In experiments on Ga2S3 (Cc), the volume is 21.34 Å³/atom (294 K, diffraction). r2SCAN+D3(BJ)-ATM+SOC gives rhombohedral Ga2S3 in R-3, #148 a V/N of 18 Å³/atom.
DFT-PBEsol gives tetragonal Pd2PtAg in P4/mmm, #123 a lowest optical-branch frequency at the BZ center (negative for an imaginary mode) of 86.94 1/cm.
DFT-PBEsol predicts that tetragonal Hf2ZrAl in P4/mmm, #123 has a V/N of 20 Å³/atom.
DFT-HSE06 gives wolframite-type InTaO4 a shortest In–X distance (X in the first shell) of 2.129 angstrom and a maximum distance from In to its first-shell neighbors of 2.232 angstrom.
DFT-r2SCAN predicts that orthorhombic ordered Ge0.25Sn0.625Si0.125 in Cmm2, #35 ((001) plane strained biaxially by +3%) has a V/N of 33 Å³/atom.
DFT-r2SCAN predicts that monoclinic BiNbO4 in P2/c, #13 has a lowest optical-branch frequency at the BZ center (negative for an imaginary mode) of 56.73 1/cm.
HISS predicts that Zr3Cd in Pm-3m (remark: doubtful: the k-mesh, or the interpolation on it, may be too coarse) has a density of electronic states g(E) within roughly 0.2 eV on either side of the Fermi level of 0.927 states/eV per atom and an average v_F of 2.974 10⁵ m/s.
DFT-PBEsol gives InGaBAlP4 in Pm (-3.6% uniaxial strain along [001]) an E(ε) − E(0) of 11.19 meV atom⁻¹ and a uniaxial tensile stress (negative in compression) of -5.096 GPa.
Measurements on SnSe (Pnma) find a band gap of 0.88 eV (polycrystal, 95% dense, UV-Vis-NIR reflectance). WC predicts that NaCl-type SnSe has a theoretical E_g of 0.0 eV.
PET-OMat-S (machine-learned potential) predicts that tetragonal Na2CdI4 in I-42m, #121 has a lowest optical-branch frequency at the BZ center (negative for an imaginary mode) of 19.73 1/cm.
DFT-HSE06 predicts that tetragonal TaAu in P4/nmm, #129 (-2.4% [100] uniaxial strain) has a theoretical E_g of 0.0 eV.
HSE12s predicts that BeZnTe2 in P-4m2 (-0.8% uniaxial strain along [110]) has a theoretical minimum direct band gap of 2.776 eV.
r2SCAN+D3(BJ) predicts that triclinic AuGaTe2 in P1, #1 ((001) plane strained biaxially by +1%) has a cell parameter a of 4.382 angstrom, a unit-cell edge length b of 7.574 angstrom, a length of lattice vector c of 8.136 angstrom, a density of 7.266 g/cc, a mean nearest-neighbour (NN) spacing of 2.578 angstrom and a shortest Au–X distance (X in the first shell) of 2.509 angstrom.
TASK gives rhombohedral In2Ga2TiN5 in R3m, #160 a density of electronic states g(E) within roughly 0.2 eV on either side of the Fermi level of 0.072 states/eV per atom, a spin polarization around the Fermi energy of 65.76 % and a maximum local spin moment of 0.642 μB.
Experiment gives unstrained CaO2 (tetragonal, I4/mmm) a refractive index of 1.895 (at 589 nm). DFT-r2SCAN gives CaO2 in Pna21 (-1% biaxial strain in the (001) plane) a lowest optical-branch frequency at the BZ center (negative for an imaginary mode) of 138.1 1/cm, an average high-frequency dielectric constant of 3.224 and an orientationally averaged refractive index in the long-wavelength limit of 1.796.
DFT-r2SCAN predicts that monoclinic ordered FrCs0.5K1.5Cl3 in C2/m, #12 has a density of 3.353 g/cc, a mean nearest-neighbour (NN) spacing of 3.267 angstrom, a cell parameter a of 8.122 angstrom, a unit-cell edge length b of 14.07 angstrom, a length of lattice vector c of 8.331 angstrom and an interaxial angle β in the conventional cell of 109.0 °.